Q: What does DFT (r2SCAN) give for ZrCuGa (space group No. 187)?
A: The unit-cell parameter a is 4.163 Å, the c-axis lattice parameter is 6.597 Å, the crystal density is 7.529 g/cm3 and the mean nearest-neighbour (NN) spacing is 2.561 Å.

Q: What does PET-OMAD-S (machine-learned potential) give for MgScPtCu (space group No. 216)?
A: The bulk modulus B is 109 GPa.

Q: What does SG4 give for In3GaAs2Sb2 (space group No. 8)?
A: The theoretical bandgap is 0.00 eV.

Q: What does hybrid DFT (HSE06) give for stannite CZGSe (ε_[100] = -2.4%, uniaxial)?
A: The theoretical lowest direct band-gap energy E_dir is 0.855 eV, the E(ε) − E(0) is 1.979 meV atom⁻¹ and the uniaxial stress (+ tensile, − compressive) is -1.163 GPa.
Experimentally, unstrained Cu2ZnGeSe4 (I-4) has a band gap of 1.38 eV (powder, diffuse reflectance).

Task: estimate the PET-OMat-S (machine-learned potential) result for CuHg2GaTe3S (space group No. 8).
Answer: atomic volume 29.7 A^3/atom

Task: estimate the DFT (LDA) result for MoInOCl4 (space group No. 5) (remark: doubtful).
Answer: E_f -1.32 eV atom⁻¹

Q: What does MACE-MPA-0 (machine-learned potential) give for Cd3Zn2S4Se (space group No. 160) (ε_[11-20] = -0.5%, uniaxial) (remark: without LO-TO splitting)?
A: The top zone-centre optical mode is 306 cm-1.

Q: What does TASK give for PtS (space group P42/m) (-0.75% biaxial strain in the (001) plane)?
A: The theoretical lowest direct band-gap energy E_dir is 0.659 eV.
As measured, unstrained PtS (P42/mmc) has an optical gap of 0.8 eV (298 K).

Q: What does hybrid DFT (HSE06) give for YZn3Cu2 (space group No. 65)?
A: The lowest optical-branch frequency at the BZ center (negative for an imaginary mode) is 64.64 cm-1.

Q: What does SCAN give for Li5H4F (space group No. 166) (remark: doubtful: it includes the strain energy of another functional's geometry)?
A: The E_f is -1.05 eV atom⁻¹.

Task: estimate the PBEsol+SOC result for FeRhNi (space group No. 107).
Answer: theoretical bandgap 0.00 eV

Task: estimate the M06-HF result for Y2O2Te (yttrium oxytelluride) (space group No. 139).
Answer: theoretical bandgap 6.52 eV

Q: What does TM give for LaInCu2O4 (space group P2/m) (remark: doubtful: it includes the strain energy of another functional's geometry)?
A: The mixing enthalpy with respect to R-3m LaCuO2 and R-3m InCuO2 is 66.26 meV atom⁻¹.

Task: estimate the HISS result for CaYCu2Ga4 (space group No. 38).
Answer: mean density of states in a window of roughly ±0.2 eV centred on EF 0.230 states/eV per atom

Q: What does DFT-PBEsol give for BeCa2O3 (space group No. 44)?
A: The electron effective mass m* is 0.96 m_e.

Task: estimate the hybrid DFT (HSE06) result for Mg3Zn2O5 (space group No. 12) (-1.5% (010) biaxial strain).
Answer: atomic volume 9.3 A^3/atom

Q: What does DFT (r2SCAN) give for HfZn3 (space group I4/mmm)?
A: The mean density of states in a window of roughly ±0.4 eV centred on EF is 0.294 states/eV per atom and the highest zone-center phonon frequency of the computed cell is 214.0 cm-1.

Q: What does DFT (LDA) give for In2Al2P3As (space group No. 160)?
A: The E_f is -0.36 eV atom⁻¹.

Task: estimate the hybrid DFT (HSE06) result for CrSi2 (chromium disilicide) (space group No. 70) (+1% (001) biaxial strain) (remark: without LO-TO splitting).
Answer: top zone-centre optical mode 526 cm-1
Measurements on unstrained CrSi2 (P6422) find a highest zone-centre phonon of 456 cm⁻¹ (single crystal, 295 K, circularly polarised Raman).

Q: What does r2SCAN+rVV10 give for Pb3Ge5 (space group Pmm2)?
A: The mean density of states in a window of roughly ±0.4 eV centred on EF is 0.180 states/eV per atom.

Task: estimate the LDA (VWN) result for CaZrIr2 (space group No. 123) (remark: doubtful).
Answer: mean density of states in a window of roughly ±0.2 eV centred on EF 0.397 states/eV per atom and average Fermi velocity 5.048 10⁵ m/s

Task: estimate the DFT (r2SCAN) result for IrAg7 (space group No. 225) (+3% (001) biaxial strain).
Answer: theoretical bandgap 0.00 eV

Q: What does DFT-PBEsol give for SrPdAuSi2 (space group No. 119) (ε_[110] = +1.2%, uniaxial)?
A: The mean density of states in a window of roughly ±0.2 eV centred on EF is 0.445 states/eV per atom, the E(ε) − E(0) is 0.603 meV atom⁻¹ and the uniaxial stress (+ tensile, − compressive) is 0.911 GPa.

Task: estimate the DFT (r2SCAN) result for NaLiZrF6 (space group P312).
Answer: E_f -3.63 eV atom⁻¹